DFT results

| crystal | symmetry | case | method | remark | result | expt. |
|---|---|---|---|---|---|---|
| tetragonal As1 Cu2 La1 P1 | I4mm, no. 107 | - | r2SCAN meta-GGA | - | resistivity times mean free path, ρλ (along c) 12.21 10⁻¹⁶ Ω m² | - |
| V5Al | P4/mmm | - | WC | - | density of states within about 0.2 eV of the Fermi level 1.010 states/eV per atom | - |
| CsLiSnBr4Cl2 | C2 | -3% biaxial strain in the (001) plane | DFT (PBEsol) | without LO-TO splitting | highest zone-center phonon frequency 304 cm⁻¹ | - |
| titanite-type CaGe2O5 | C2/c, no. 15 | ε = -3% along [010], all other strain components zero | HSE06 hybrid DFT | - | computed smallest direct gap 4.987 eV | - |
| tetragonal B3 In1 Sb4 | P-4m2, no. 115 | - | DFT (PBEsol) | - | density of states within about 0.2 eV of the Fermi level 0.291 states/eV per atom | - |
| cubic Rh1 Ti3 | Fm-3m, no. 225 | - | vdW-DF-cx | not the ground state; without LO-TO splitting | highest zone-center phonon frequency 217 cm⁻¹ | - |
| KLaSi2O6 | Fm-3m | - | r2SCAN+D3(BJ) | doubtful | hole mass (harmonic mean over directions) 0.994 m_e | - |
| triclinic Br1 Cl1 Hg2 I4 | P1, no. 1 | - | PET-MAD-S 1.6+D3(BJ) (machine-learned potential) | - | volume 37.2 Å³ per atom | - |
| orthorhombic Al1 Sn1 Zn1 Zr1 | Pmmm, no. 47 | - | DFT (PBEsol) | without LO-TO splitting | highest zone-center phonon frequency 303 cm⁻¹ | - |
| orthorhombic In2 La1 Pd1 Si1 | Imm2, no. 44 | - | TM | - | volume 21.6 Å³ per atom | - |
| theta-MnN | I4/mmm | +2.4% biaxial strain in the (001) plane, other dimensions held | rev-vdW-DF2+SOC | - | net magnetic moment 0.00 μB per atom | - |
| rhombohedral Ge1 La2 Rh3 | R-3m, no. 166 | - | LAK | doubtful: it includes the strain energy of another functional's geometry | formation energy -0.83 eV per atom | - |
| orthorhombic Cl4 Cs1 K3 | Cmmm, no. 65 | +3% isotropic strain within the (010) plane | HSE06 hybrid DFT | - | computed band gap 6.05 eV | - |
| tetragonal Cs4 Cu1 O2 Rb1 Te1 | P4/mmm, no. 123 | fixed Cs4RbCuO2Se cell | r2SCAN meta-GGA | - | computed smallest direct gap 1.026 eV | - |
| orthorhombic Al6 As5 Sb1 | Pmm2, no. 25 | - | GFN1-xTB (tight binding) | - | lowest optical phonon at the zone centre (negative if imaginary) -32.94 cm⁻¹ | - |
| hexagonal Al3 Ni1 Ta2 | P6_3/mmc, no. 194 | - | DFT (PBEsol) | - | elastic constant C33 365.8 GPa; elastic constant C44 122.7 GPa; Poisson's ratio (Hill average) 0.217; longitudinal speed of sound in a polycrystal 6.015 km/s; transverse speed of sound in a polycrystal 3.616 km/s; elastic Debye temperature 488.9 K | - |
| tetragonal Ca1 Pb1 Se2 | P4/mmm, no. 123 | - | DFT (PBEsol) | - | computed band gap 0.54 eV | - |
| orthorhombic Mg1 Pt5 | Cmmm, no. 65 | +1.5% uniaxial strain parallel to [100] | r2SCAN meta-GGA | - | lattice constant a 3.998 Å; lattice constant b 11.85 Å; lattice constant c 3.868 Å; density 18.12 g/cm³; mean distance to the nearest neighbour 2.747 Å; shortest distance from Pt to its first shell of neighbours 2.720 Å | - |
| hexagonal B4 Sc1 Ta1 | P6/mmm, no. 191 | - | DFT (PBEsol) | - | density of states within about 0.2 eV of the Fermi level 0.150 states/eV per atom; Drude plasma energy (mean over directions) 4.443 eV; Drude plasma energy (in the basal plane) 4.788 eV; Drude plasma energy (along c) 3.657 eV; resistivity times mean free path, ρλ (mean over directions) 18.93 10⁻¹⁶ Ω m²; resistivity times mean free path, ρλ (in the basal plane) 15.95 10⁻¹⁶ Ω m² | - |
| InAl4P3As2 | Imm2 | -1.2% biaxial strain in the (001) plane | GFN1-xTB (tight binding) | - | energy relative to the unstrained cell 1.809 meV/atom; mean in-plane stress, positive in tension -1.104 GPa | - |
| SrCo3Ga2 | P6/mmm | - | r2SCAN meta-GGA | - | density of states within about 0.2 eV of the Fermi level 0.561 states/eV per atom; spin polarisation near the Fermi level -40.13 %; largest spin moment on one atom 1.473 μB | - |
| In6P3AsSb2 | P3m1 | -0.5% uniaxial strain along [1-100] | DFT (PBEsol) | - | lowest optical phonon at the zone centre (negative if imaginary) 24.30 cm⁻¹ | - |
| InGa2Al3N6 | P3m1 | - | optB88-vdW | - | volume 11.9 Å³ per atom | - |
| tetragonal Bi1 Cs2 P1 Sr2 | P4mm, no. 99 | +3% isotropic strain within the (100) plane | mBJ | - | computed smallest direct gap 1.689 eV | - |
| trigonal Nb1 S1 Se3 W1 | P3m1, no. 156 | -1.6% isotropic strain within the (0001) plane | PBEsol+DMFT | - | largest lasting moment of a d shell in the paramagnet 0.220 μB; largest instantaneous moment of a d shell 1.699 μB; mass enhancement of the quasiparticles 1.129 | - |
| hexagonal Cl3 P1 | P6_3, no. 173 | - | rVV10 | - | bulk modulus 9 GPa | - |
| rhombohedral Al1 In2 N5 Sc2 | R3m, no. 160 | - | PBEsol0 | without LO-TO splitting | highest zone-center phonon frequency 711 cm⁻¹ | - |
| orthorhombic Ba1 O2 | Immm, no. 71 | - | HSE06 hybrid DFT | - | volume 18.3 Å³ per atom | Ba1 O2 (I4/mmm): volume 16.52 Å³/atom (diffraction) |
| LaAgPt2Tl2 | Cccm | - | DFT (PBEsol) | without LO-TO splitting | highest zone-center phonon frequency 194 cm⁻¹ | - |
| orthorhombic N1 O2 Sb1 Sr1 | Ima2, no. 46 | - | DFT (PBEsol) | - | formation energy -1.41 eV per atom | - |
| monoclinic Ca1 Ge1 O8 Si1 Sr3 | C2, no. 5 | - | r2SCAN+D3(BJ) | - | volume 14.9 Å³ per atom | - |
| tetragonal Cd1 Li2 S4 Sn1 | I-42m, no. 121 | +3% isotropic strain within the (001) plane | PBEsol+D3(BJ) | - | computed smallest direct gap 1.706 eV | unstrained Cd1 Li2 S4 Sn1 (Pmn21): band gap 3.26 eV (powder, diffuse reflectance) |